Calculated properties

DFT (PBE) predicts that SnGeO4 in #65 (+3% equibiaxial strain in (010)) has a volume per atom of 11.8 Å3/atom.
DFT (LDA) predicts that SnGeTe2 in R-3m (+3.6% biaxial strain in the (0001) plane) has a volume per atom of 29.3 Å3/atom.
PBE+D3(BJ) predicts that Sb4S3Te3 in #12 (-1% equibiaxial strain in (001)) has a volume per atom of 27.9 Å3/atom.
DFT (PBEsol) gives BaSnZr2O6 in #25 (-0.5% equibiaxial strain in (001)) a volume per atom of 14.4 Å3/atom.
PBE+U predicts that Co2SnO5 in #15 has a volume per atom of 11.2 Å3/atom.
DFT (PBEsol) predicts that MnZnAl4Te8 in C2 has a volume per atom of 30.0 Å3/atom.
PBE+U predicts that Ba6EuF12Cl2 in #174 has a volume per atom of 19.6 Å3/atom.
LAK gives In2PAs in #115 a volume per atom of 28.2 Å3/atom.
Experiment gives Li2MgPb (Fm-3m) a volume of 19.49 Å³/atom (diffraction). DFT (PBEsol) predicts that Li2MgPb in #225 has a volume per atom of 19.2 Å3/atom.
PBE+U gives Ba3SrNi2O6 in #9 a volume per atom of 17.1 Å3/atom.
DFT (PBE) predicts that Ta4WTi2C7 in #8 (-1.6% equibiaxial strain in (001)) has a volume per atom of 10.6 Å3/atom.
DFT (LDA) gives NbSe2F in #123 a volume per atom of 24.4 Å3/atom.
rev-vdW-DF2 gives YGe2SbTe5 in #156 (+0.8% axial strain in the [0001] direction) a volume per atom of 30.4 Å3/atom.
rev-vdW-DF2 predicts that PbSiC2 in #25 (pressure: 0.5 GPa) has a volume per atom of 15.6 Å3/atom.
PET-OMAD-S (machine-learned potential) predicts that ZrTa2TiSi4 in #25 (remark: doubtful: it relaxed to a cell whose proportions differ from the given one's by over 8%) has a volume per atom of 15.9 Å3/atom.
PET-OMAD-S (machine-learned potential) gives SnSi2Ge3 in Cm (Cm order) a volume per atom of 23.4 Å3/atom.
RPBE gives InCuSn2 in Pmma a volume per atom of 25.8 Å3/atom.
In the lab, SrF2 (Fm-3m) at ambient pressure shows a volume of 15.54 Å³/atom (diffraction). DFT (PBE) predicts that cubic SrF2 (pressure: 4 GPa) has a volume per atom of 15.9 Å3/atom.
PET-OMat-S (machine-learned potential) gives LaAgAu in #187 a volume per atom of 24.7 Å3/atom.
PW91 gives TiHfSi4 in #22 a volume per atom of 15.4 Å3/atom.
As measured, CuSe (P63/mmc) has a volume of 19.31 Å³/atom (diffraction). DFT (PBE) predicts that CuSe in Fm-3m has a volume per atom of 17.1 Å3/atom.
When SnSe2 (P-3m1) is measured, the volume is 25.73 Å³/atom (diffraction). DFT (LDA) gives 1T-SnSe2 a volume per atom of 24.4 Å3/atom.
PBE+D3(BJ) predicts that Pt3TeSe5 in #156 has a volume per atom of 20.4 Å3/atom.
r²SCAN+rVV10 predicts that 2H-NbS2 in #194 has a volume per atom of 19.7 Å3/atom.